- Fe$_6$Co$_3$Pt$_2$Ni [P4mm], Ir substitutional on Co (14-fold site), 8.33% Ir: DFT (PBEsol) lattice constant a 2.704 Å, lattice constant c 19.52 Å, mean distance from the doped site to its 14 nearest neighbours 2.632 Å, change in volume per atom 0.888 %
- AgGa$_2$Se$_4$ [P$\bar{4}$2m]: r2SCAN meta-GGA lattice constant a 5.314 Å, lattice constant c 6.316 Å
- AgC$_2$N$_3$ [Pnma]: r2SCAN meta-GGA lattice constant a 16.05 Å, lattice constant c 6.202 Å [measured: a = 16.133, b = 3.612, c = 5.983 Å (diffraction, on the paper's own axes)]
- CaF2-type CoSi$_2$, Cr substitutional on Si, 1 in 16: r2SCAN meta-GGA lattice constant a 5.318 Å, mean distance from the doped site to its 4 nearest neighbours 2.256 Å, change in volume per atom 0.164 %
- Cu$_2$CdSiS$_3$Se [Cm], As substitutional on S (site 1 of 2), 1 in 12: r2SCAN meta-GGA lattice constant a 7.869 Å, lattice constant b 7.793 Å, lattice constant c 6.527 Å, mean distance from the doped site to its 4 nearest neighbours 2.380 Å, change in volume per atom 1.100 %
- Ta$_2$AgAl$_3$ [P6$_3$/mmc]: r2SCAN meta-GGA lattice constant a 5.193 Å, lattice constant c 8.111 Å, density 9.655 g/cm³, mean distance to the nearest neighbour 2.647 Å, shortest distance between two atoms 2.499 Å
- UPdGa [P$\bar{6}$2m]: DFT (PBEsol) lattice constant a 6.763 Å, lattice constant c 4.193 Å
- ScV4Al8 [I4/mmm]: r2SCAN meta-GGA lattice constant a 8.960 Å, lattice constant c 5.206 Å
- TiRu$_3$RhAl$_3$ [P4mm], Hf substitutional on Ti, 1 in 4: r2SCAN meta-GGA lattice constant a 3.031 Å, lattice constant c 11.99 Å, mean distance from the doped site to its 14 nearest neighbours 2.832 Å, change in volume per atom 1.260 %
- NbTi$_2$C$_3$ [P$\bar{3}$m1]: r2SCAN meta-GGA lattice constant a 3.103 Å, lattice constant c 7.572 Å, density 5.908 g/cm³, mean distance to the nearest neighbour 2.185 Å, shortest distance between two atoms 2.174 Å
- CePdSb2 [P4/nmm]: r2SCAN meta-GGA lattice constant a 4.415 Å, lattice constant c 9.892 Å
- M'-LuTaO$_4$, In substitutional on Lu, 1 in 4: r2SCAN meta-GGA lattice constant a 4.979 Å, lattice constant b 5.740 Å, lattice constant c 5.216 Å, mean distance from the doped site to its 8 nearest neighbours 2.430 Å, change in volume per atom 3.759 %
- Ta$_6$C$_3$N [R3], Ge substitutional on C (site 3 of 3), 1 in 12: r2SCAN meta-GGA lattice constant a 5.464 Å, lattice constant c 15.12 Å, mean distance from the doped site to its 6 nearest neighbours 2.432 Å, change in volume per atom 2.985 %
- Ti2GaC MAX phase [P63/mmc], V substituting for Ti, 1 in 16: r2SCAN meta-GGA lattice constant a 3.060 Å, lattice constant c 13.30 Å, mean distance from the doped site to its 3 nearest neighbours 2.031 Å, change in volume per atom -0.962 %
- Y$_5$Ge$_6$ [Cmmm]: r2SCAN meta-GGA lattice constant a 3.979 Å, lattice constant b 29.06 Å, lattice constant c 4.252 Å
- Mn$_2$Fe$_2$PtNi$_{11}$ [P2/m]: DFT (PBEsol) lattice constant a 5.012 Å, lattice constant b 3.532 Å, lattice constant c 10.02 Å
- Ti3ZnN2 [P63/mmc]: r2SCAN meta-GGA lattice constant a 3.025 Å, lattice constant c 17.97 Å
- HfTi$_5$In$_6$ [Immm]: r2SCAN meta-GGA lattice constant a 4.239 Å, lattice constant b 8.606 Å, lattice constant c 12.73 Å, density 7.914 g/cm³, mean distance to the nearest neighbour 2.980 Å, shortest distance between two atoms 2.968 Å
- In5Ga2P5As2 [Imm2], Si substituting for As (next to 4 In), 1 in 4: r2SCAN meta-GGA lattice constant a 4.080 Å, lattice constant b 4.089 Å, lattice constant c 41.58 Å, mean distance from the doped site to its 4 nearest neighbours 2.577 Å, change in volume per atom -0.262 %
- Ga$_6$SbAs$_5$ [P31m]: r2SCAN meta-GGA lattice constant a 7.012 Å, lattice constant c 6.673 Å
- Ti$_2$CoNi$_2$Si$_4$ [P3m1]: r2SCAN meta-GGA lattice constant a 3.854 Å, lattice constant c 9.609 Å
- LuSeO$_3$Cl [Pnma], N substitutional on O (2-fold site), 1 in 12: HSE06 hybrid DFT lattice constant a 7.379 Å, lattice constant b 6.852 Å, lattice constant c 8.700 Å, mean distance from the doped site to its nearest neighbour 1.691 Å, change in volume per atom 0.963 %
- Y$_3$Sc$_5$S$_8$ [R$\bar{3}$m], In substitutional on Sc (site 1 of 3), 1 in 10: r2SCAN meta-GGA lattice constant a 7.642 Å, lattice constant c 18.55 Å, mean distance from the doped site to its 6 nearest neighbours 2.892 Å, change in volume per atom 2.742 %
- Ta4PTe15I4 [P1]: r²SCAN+D3(BJ) lattice constant a 9.145 Å, lattice constant b 9.193 Å, lattice constant c 9.723 Å
- CdI2-type SiS2 [P-3m1], Nb substituting for Si, 1 in 9: r²SCAN+D3(BJ) lattice constant a 3.315 Å, lattice constant c 5.847 Å, mean distance from the doped site to its 6 nearest neighbours 2.451 Å, change in volume per atom 2.451 %
- Ba$_3$SrAu$_4$ [Im$\bar{3}$m]: r2SCAN meta-GGA lattice constant a 7.889 Å
- Ti$_3$NbC$_2$N$_2$ [R3m]: r2SCAN meta-GGA lattice constant a 3.060 Å, lattice constant c 29.96 Å, density 5.917 g/cm³, mean distance to the nearest neighbour 2.143 Å, shortest distance between two atoms 2.118 Å
- Cu$_2$ZnSnS$_4$ [I$\bar{4}$2m], Rh substitutional on Sn, 1 in 5: r2SCAN meta-GGA lattice constant a 5.382 Å, lattice constant c 10.77 Å, mean distance from the doped site to its 4 nearest neighbours 2.284 Å, change in volume per atom -1.591 %
- Rb$_2$WClBr$_5$ [I4mm], I substitutional on Br (site 1 of 2), 1 in 20: r2SCAN meta-GGA lattice constant a 7.456 Å, lattice constant c 10.40 Å, mean distance from the doped site to its nearest neighbour 2.714 Å, change in volume per atom 1.491 %
- Ti$_2$MoC$_2$Si [P$\bar{6}$m2]: r2SCAN meta-GGA lattice constant a 3.073 Å, lattice constant c 17.44 Å
- Nb6WIr [Amm2], Sn substituting for Nb (site 2 of 4), 16.7% Sn: r2SCAN meta-GGA lattice constant a 4.451 Å, lattice constant b 7.054 Å, lattice constant c 8.910 Å, mean distance from the doped site to its 8 nearest neighbours 2.881 Å, change in volume per atom 2.510 %
- CsCl-type CoSi [Pm-3m], Mn substituting for Co, 1 in 16: r2SCAN meta-GGA lattice constant a 2.759 Å, mean distance from the doped site to its 8 nearest neighbours 2.367 Å, change in volume per atom -0.455 %